Computed values

rosiaite-type lead metaantimonate, (11-20) plane strained biaxially by +0.5% by DFT-PBE => calculated E_gap 2.0 eV [experiment: PbSb2O6 (P-31m): optical gap = 3.54 eV (taking the edge as indirect, at an unstated temperature, by diffuse reflectance, on a powder)]
orthorhombic SnBa2 in Pnma, #62, uniaxially strained by +3% along [001] by RPBE => strain energy 3.640 meV per atom, uniaxial stress (+ tensile, − compressive) 0.837 GPa
tetragonal W2SiC in P4/mmm, #123 by DFT-r2SCAN => bulk modulus B 258 GPa
ScB2N3 in C2/m by DFT-PBEsol => lattice constant a 11.15 angstrom, b-axis lattice constant 2.598 angstrom, lattice constant c 7.797 angstrom, density 3.412 g/cm³, mean nearest-neighbor separation 1.565 angstrom, conventional unit-cell parameter β 110.6 deg
CsGd2CuS4 in Cmcm by PBE+U => magnetization M 0.0 Bohr magnetons per atom
MnP-type nickel monosilicide in Pnma, #62, at a pressure of 2.5 GPa by DFT-PBE => volume per atom 12 Å^3/atom [experiment: NiSi (Pnma) at ambient pressure: volume = 12.15 Å³/atom (diffraction)]
Rb2FeCoF6 in Fm-3m by PBE+U => magnetization M 0.7 Bohr magnetons per atom
orthorhombic ordered Hf0.5Zr0.5WP2 in Pmm2, #25, (010)-plane biaxial strain: -2.25%, cell clamped out of plane by DFT-PBE (remark: doubtful) => D(E) averaged from about 0.2 eV below to about 0.2 eV above EF 0.131 states/eV per atom
MoSTe, 2D sheet by DFT-PBE => mean in-plane stiffness (2D Young's modulus) 100.3 N/m
FeCoMn2 in Fm-3m by DFT-PBE => D(E) averaged from about 0.2 eV below to about 0.2 eV above EF 0.902 states/eV per atom, mean magnitude of the group velocity on the Fermi surface 2.778 10⁵ m/s, spin polarisation in the vicinity of the Fermi level 80.99 %, highest spin magnetic moment among all atomic sites 2.381 μ_B
BaPbTi2O6 in I4mm by MACE-MPA-0 (machine-learned potential) (remark: doubtful: it relaxed to a cell whose proportions differ from the given one's by over 8%) => formation energy -2.9 eV per atom
4H-germanium, (0001) plane strained biaxially by -4.5% by DFT-PBEsol => lowest zone-centre optic mode frequency (negative when imaginary) 44.18 cm-1
orthorhombic ZnHgCdSe3 in Imm2, #44 by AM05 => calculated E_gap 0.3 eV
trigonal Ge3C in P3m1, #156 by optB88-vdW => volume per atom 20 Å^3/atom
orthorhombic ordered Ta1.5Nb0.5O5 in Amm2, #38, (001) plane strained biaxially by -1.2% by DFT-PBE (remark: doubtful) => hole effective mass (harmonic mean over directions) 5.855 m_0
WSSe, 2D sheet by rSCAN (remark: doubtful) => valence band maximum below the vacuum level 6.1 eV
monoclinic Mo6WC7 in Cm, #8, (100) plane strained biaxially by +2% by DFT-PBE => calculated E_gap 0.0 eV
orthorhombic Pt2MoSi3 in Pmc2_1, #26, uniaxially strained by +3% along [100] by DFT-r2SCAN => volume per atom 15 Å^3/atom [experiment: unstrained Pt2MoSi3 (Pmc21): volume = 14.57 Å³/atom (293 K, diffraction)]
hexagonal ordered In0.5Ga0.5Se in P6_3mc, #186 by DFT (LDA) => elastic stiffness coefficient c33 55.13 GPa, elastic stiffness coefficient c44 11.00 GPa, polycrystalline Poisson's ratio ν (Hill average) 0.290
tetragonal PdRh2Fe in P4mm, #99 by DFT-PBEsol => magnetization M 0.8 Bohr magnetons per atom
tetragonal ordered SrZr0.5Ti0.5O3 in P4/mcc, #124 by DFT-r2SCAN (remark: doubtful: it includes the strain energy of another functional's geometry) => energy difference ΔE with respect to the I4/m ordered configuration 13.90 meV per atom
spinel zinc gallate by DFT-PBEsol => calculated minimum direct band gap 2.664 eV
Y2Sc2Al3N7 in R-3m by DFT-PBE => lattice constant a 3.164 angstrom, lattice constant c 53.87 angstrom, density 4.765 g/cm³, mean nearest-neighbor separation 2.204 angstrom, shortest bond length from Y to its first coordination sphere 2.346 angstrom, maximum first-shell Y–neighbour separation r_max 2.353 angstrom
monoclinic VTaO5 in Pm, #6, at a pressure of 5 GPa by DFT (LDA) => calculated minimum direct band gap 1.294 eV
trigonal SiBiI in P3m1, #156 by MACE-MPA-0 (machine-learned potential) (remark: doubtful: it includes the strain energy of another functional's geometry) => formation energy 0.2 eV per atom
orthorhombic ordered AlP0.75Sb0.25 in Amm2, #38 by DFT-HSE06 => calculated minimum direct band gap 1.241 eV
orthorhombic Al3As2Sb in Imm2, #44, uniaxially strained by +1.6% along [100] by DFT-PBEsol => strain energy 1.784 meV per atom, uniaxial stress (+ tensile, − compressive) 1.450 GPa
orthorhombic hafnium monosilicide in Cmmm, #65, lattice parameters set to TiSi values by DFT-PBE (remark: doubtful) => D(E) averaged from about 0.2 eV below to about 0.2 eV above EF 0.325 states/eV per atom
Li2VSe2 in Fmm2, +1% biaxial strain in the (001) plane by PET-OMat-S (machine-learned potential) => strain energy 0.774 meV per atom, direction-averaged in-plane stress σip (positive for tension) 0.599 GPa
HfTiVN3 in P3m1, -1.6% biaxial strain in the (10-10) plane by MS2 => calculated E_gap 0.0 eV
HfNBr, sheet, +3% biaxial strain in its plane by PBE0@PBE => calculated E_gap 3.7 eV
tetragonal ordered Sn0.1Si0.4Ge0.5 in I-4m2, #119 by DFT-PBE => lowest zone-centre optic mode frequency (negative when imaginary) 53.05 cm-1